Computed values

Formula  Space group  System  Method  Remark  Result  experiment
Si(111), with one H on each top Si atom  -  etch step (*Si)SiH2Cl → *SiCl + SiH2(g) (SiH2 leaving), 1.15 nm² cell  RPBE//r2SCAN+rVV10  r2SCAN+rVV10 missed its lab check on desorption  reaction energy (to the separated products) 2.39 eV  -
Cl⁻ + CHFCl⁺ ion-pair channel of gas-phase CHFCl2 under electron impact  -  -  CCSD(T)//ωB97X-D3(BJ)  not checked against measurements  thermochemical threshold energy at 0 K 8.29 eV  -
amorphous mixed oxide of indium, gallium and zinc in the atomic proportions 1:3:6  -  Zn atom (bonded to 4 O; 3.87 Å from the defect) at an O vacancy holding two H (charge +2; as one H on metal and a hydroxyl; the missing O was bonded to 1 Ga and 3 Zn; nearest metals Ga at 1.7 Å, Zn at 2.0 Å, Zn at 2.1 Å, Zn at 2.4 Å and Ga at 3.3 Å)  LAK on r2SCAN geometries  such values missed their lab check; a learned potential made the glass; includes a lasting rearrangement of the glass  quadrupole coupling C_Q of ⁶⁷Zn -26.1 MHz  -
Sc at the Σ5 (310)[001] symmetric tilt grain boundary in fcc Cu  -  substituting for Cu, 4.95 solute atoms per nm²  r2SCAN + Landauer transport  this method missed its lab check on pure metals' clean boundaries; may not be converged  specific resistance added to the clean boundary's 0.18 fΩ m²; specific resistance 0.333 fΩ m²; mean electron reflection probability 27.6 %; Landauer conductance per area 0.8294 ×10¹⁵ S/m²  -
the second intermediate in the aqueous cleavage of the Si-Ge bond of SiH(GeH3)2-GeH3 (a cluster model of SiGe) by F⁻  -  3 further explicit waters, etchant at 1 mol/L, associative path; at this point: with the bond broken and a new group on the center  ωB97M-V/SMD//B3LYP-D4  -  Si-Ge Wiberg bond order (bond to the leaving group) 0.07; intrinsic atomic orbital charge on the central Si 0.75 e; intrinsic atomic orbital charge on the leaving Ge -0.30 e; Si-F Wiberg bond order (new bond) 0.54  -
Rh(C2H4) adsorbed on the Rh(211) surface  -  -  RPBE//rev-vdW-DF2  the same calculation in rev-vdW-DF2 missed its lab check  formation energy (against Rh(s), CH4(g) and H2(g)) 1.73 eV  -
reaction [RuCl2(CO)3]2(g) + 5 SiH4(g) → Ru2Si3(s) + 2 SiCl2(g) + 6 CO(g) + 10 H2(g)  -  -  CCSD(T) with measured sublimation enthalpies and rev-vdW-DF2's formation energy of the solid  -  reaction enthalpy at 298 K 0.25 eV  -
gas-phase reaction SiMe3(NHiPr) → SiHMe3 + HN=CMe2  -  -  transition-state theory on ωB97M(2)//PBE0-D3(BJ)  not checked against measurements  log10 of the high-pressure rate constant in s⁻¹ (200 °C) -22.9; log10 of the high-pressure rate constant in s⁻¹ (300 °C) -16.6; log10 of the high-pressure rate constant in s⁻¹ (400 °C) -12.3  -
the gas-phase reaction MoCp2H2 + NH3 → MoCpH2(NH2) + CpH  -  -  ωB97M(2)//PBE0-D3(BJ)  not checked against measurements; the saddle lies below the separated products; the barrier from the reactants' complex may be much higher  activation enthalpy at 298 K (one step, from separated reactants) 217.2 kJ/mol  -
Ta(CH3)(NH2)Cl2 adsorbed on the N termination of epsilon-TaN(10-11)  -  -  r2SCAN+rVV10//rev-vdW-DF2  the same calculation in rev-vdW-DF2 missed its lab check; some starts fell apart, so it may be short-lived  formation energy (against Ta(s), CH4(g), HCl(g), NH3(g) and H2(g)) -5.60 eV  -
unsupported 6-cation-layer slab model of the rutile (P42/mnm) GeO2 (101) surface  -  clean film held at +2% biaxial lattice strain  one-shot HSE06 on r2SCAN+rVV10 orbitals and geometries  not checked against measurements  surface energy (mean of both faces, relative to the equally strained crystal) 1.40 J/m²; energy relative to the bulk rutile (P42/mnm) phase without strain 379.3 meV per cation; energy of the equally strained crystal that it was cut from relative to the bulk rutile (P42/mnm) phase without strain 28.1 meV per cation  -
dissociative (e,2e) ionization of gas-phase ZnF(NH2) to NH2⁺ and neutral ZnF  -  -  PBE0-D3(BJ)//ωB97X-D3(BJ)  not checked against measurements  thermochemical threshold energy at 0 K 14.48 eV  -
Pt-Tl compound PtTl2  I4/mcm  -  DFT-r2SCAN  -  lattice constant a 6.936 Å; lattice constant c 5.638 Å  a = 6.822, c = 5.565 Å (diffraction)
interstitial O at the asymmetric 35.4° grain boundary (1 -4 1)/(-11 -4 5) (Σ27) in bcc Mo  -  site ranked 55 of 87 from the most stable by a learned potential, 0.79 solute atoms per nm²  DFT-PBEsol  not checked against measurements; the solute changed the boundary's structure  segregation energy from its most stable site in bulk Mo (negative if bound) -1.82 eV  -
amorphous In-Ga-Zn oxide (In:Ga:Zn = 2:1:1)  -  O atom (neighbours Ga at 1.88 Å (which has 2 O), Zn at 2.04 Å (4 O), Zn at 2.19 Å (5 O), In at 2.29 Å (6 O); 3.13 Å from the defect) at an O vacancy holding one H (charge 0; as H on metal; the missing O was bonded to 1 In, 1 Ga and 1 Zn; nearest metals Zn at 2.0 Å, Ga at 2.2 Å, In at 2.2 Å, Ga at 3.0 Å and Zn at 3.5 Å)  HSE06 on r2SCAN geometries  a learned potential made the glass; the structure isn't a minimum in HSE06; it may ionize in a larger cell; this form is never the stable one in HSE06  net s spin on the atom (in its PAW sphere) 0.009 electrons; net p spin on the atom (in its PAW sphere) 0.092 electrons  -
a-InGaZnO4 model prepared by cooling at 270 K/ps  -  O atom (bonded to 1 In, 1 Ga and 2 Zn; 3.06 Å from the defect) at an O vacancy holding one H (charge +1; as H on metal; the missing O was bonded to 1 In and 2 Zn; nearest metals Zn at 1.8 Å, In at 2.2 Å, Zn at 2.3 Å, In at 2.8 Å and Ga at 3.1 Å)  HSE06 on r2SCAN geometries  such values missed their lab check; a learned potential made the glass; includes a lasting rearrangement of the glass  quadrupole coupling C_Q of ¹⁷O 2.28 MHz  -
AlN, layered hexagonal, buckling suppressed by constraint, cation-site dopants Mg (8.33%) and Zr (8.33%)  -  zero external stress, random alloy modelled by one Al40Mg4Zr4N48 SQS  DFT-r2SCAN  not checked against measurements  lattice constant a 3.352 Å; lattice constant c 4.243 Å  -
an isolated pair of neutral Y and Ir atoms  -  lowest electronic state found, the interaction energy over the bare nuclei's repulsion  scalar-relativistic r2SCAN  not checked against measurements; lacks spin-orbit coupling, which matters here  screening function (1.8 Å apart) -0.000110; screening function (2 Å apart) -0.000243  -
aqueous [MoF6(OH)]⁻  -  capped octahedral, singlet  B3LYP-D4/C-PCM with no outer waters  -  highest harmonic wavenumber 3703 cm-1  -
amorphous Hf2Si2O5N2  -  reaction Si-N + H2O → Si-OH + H-N of one molecule with one Si-N bond, at one 1.69 Å bond picked as typical, with the attacked Si bonded to 2 O and 2 N, and the leaving N to 3 Si at angles of 120° and 151° to the bond  transition-state theory on r2SCAN+rVV10  not checked against measurements; a learned potential made the glass; other bonds change too; includes the molecule's move from another atom, where it may react more easily; the attacked bond doesn't fully break; no tunnelling or back reaction  log10 of the prefactor in s⁻¹ (including the zero-point term, 25 °C) 13.5; log10 of the prefactor in s⁻¹ (including the zero-point term, 400 °C) 12.9; log10 of the prefactor in s⁻¹ (including the zero-point term, 900 °C) 12.7  -
a-SiO2 with OH:Si = 1:6 (Si36O75H6 cell)  -  reaction Si-O + HCl → Si-Cl + H-O of one molecule with one Si-O bond, transition state for attack on a representative 1.6 Å Si–O bond, attacked Si coordinated by 4 O, leaving O by 2 Si at 150° to that bond  r2SCAN+rVV10  the glass is a bond-switching model  Bader charge of the attacked Si 3.21 e; Bader charge of the leaving O -1.53 e; Bader charge of the molecule's Cl -0.72 e; Bader charge of the transferred H 0.64 e  -
[Ru(H2O)6]³⁺(aq) + C6H4O2²⁻(aq) ⇌ [Ru(C6H4O2)(H2O)4]⁺(aq) + 2 H2O  -  ligand, in any protonation state: catecholate  PBE0-D3(BJ)/SMD//B3LYP-D4 with no outer waters  the same calculation in ωB97M-V/SMD missed its lab check; the method's mean absolute error on like measurements is 8.8 log units  log10 of the binding constant at 25 °C 48.1  -
amorphous Si3N4 with 4.3 NH2 and 4.3 NH per nm²  -  reaction [C6H4S]H* + RuO4 → [C6H4S]ORuO2(OH)* at a full inhibitor layer of benzenethiol (bound by PhSH + NH2* → C6H5S* + NH3; 3.4 per nm²), 1.16 nm² cell, gas at 10 Pa  transition-state theory on HSE06-D3(BJ)//r2SCAN+rVV10  not checked against measurements; its edge-sharing tetrahedra may be unusually reactive; one patch of a glass that a learned potential made; the slab has a lower form; with estimated vibrations  Arrhenius activation energy of the reaction from the adsorbed state (250 °C) 0.66 eV; log10 of the rate constant of the reaction from the adsorbed state in s⁻¹ (250 °C) 5.6; log10 of the reverse rate constant in s⁻¹ (250 °C) -12.3; log10 of the reaction probability per collision (250 °C) -7.4  -
the gas-phase ligand exchange Rh(CH2CHCH2)3 + AlCl3 → Rh(CH2CHCH2)2Cl + Al(CH2CHCH2)Cl2  -  -  ωB97M-V//ωB97X-D3(BJ)  not checked against measurements  reaction enthalpy at 298 K 92.9 kJ/mol; Gibbs energy of reaction at 100 °C and 1 bar 76.2 kJ/mol; Gibbs energy of reaction at 200 °C and 1 bar 72.4 kJ/mol; Gibbs energy of reaction at 300 °C and 1 bar 68.9 kJ/mol; Gibbs energy of reaction at 400 °C and 1 bar 65.4 kJ/mol  -
gaseous WCl2(NH2)⁺  -  cation of: amidodichlorotungsten  ωB97M-V//ωB97X-D3(BJ)  a ground state's spin is unsure  ground-state spin multiplicity 3  -
*SiH3CH3 → *SiH2CH3 + *H on NbSi2(10-12) (Si-terminated)  -  -  optB88-vdW//rev-vdW-DF2  not checked against measurements  reaction energy (each species adsorbed separately) -0.60 eV  -
the gas-phase dissociative electron attachment e⁻ + IrH2Cl2 → IrHCl2⁻ + H  -  -  PBE0-D3(BJ)//ωB97X-D3(BJ)  not checked against measurements  thermochemical threshold energy at 0 K -0.13 eV  -
gas-phase dissociative electron attachment e⁻ + Sn(NHMe)(NEtMe) → Sn(NHMe)⁻ + NEtMe  -  -  PBE0-D3(BJ)//ωB97X-D3(BJ)  not checked against measurements  thermochemical threshold energy at 0 K 1.88 eV  -
scission of TiI4* into TiI3* and I* on γ-TiAl(110) terminated by Al  -  -  RPBE//rev-vdW-DF2  may include the slab's own magnetism; DFT didn't follow the whole path  energy of the transition state relative to the gas-phase reactant 0.05 eV  -
gas-phase electron-impact dissociative ionization CClBrI + e⁻ → I⁺ + CClBr + 2e⁻  -  -  r2SCAN-D4//ωB97X-D3(BJ)  not checked against measurements  thermochemical threshold energy at 0 K 12.22 eV  -
hafnium zirconium oxide HfZrO4  Pc  point defect Co_Hf, total magnetic moment 4 μB for q = +1 and 5 μB for q = 0, metastable configuration at q = +1  DFT-r2SCAN  the same atoms are lower as another defect; may be a broken-symmetry spin state; a lower electronic state was found; the spin is unsure; such energies were too low in their lab check  vertical emission energy if radiative (electron capture at charge +1) 3.30 eV  -
amorphous In-Ga oxide (In:Ga = 1:1)  -  In atom (bonded to 7 O; to 6 O without the defect; 2.42 Å from the defect) at interstitial H (charge -1; as a hydroxyl; nearest metals In at 2.4 Å, Ga at 2.5 Å, In at 2.5 Å, In at 2.7 Å and Ga at 3.0 Å)  LAK on r2SCAN geometries  such values missed their lab check, which had only other elements; a learned potential made the glass; metals trap two of the electrons, and in HSE06 such forms are almost never as stable as charge +1; includes a lasting rearrangement of the glass  quadrupole coupling C_Q of ¹¹⁵In 196 MHz  -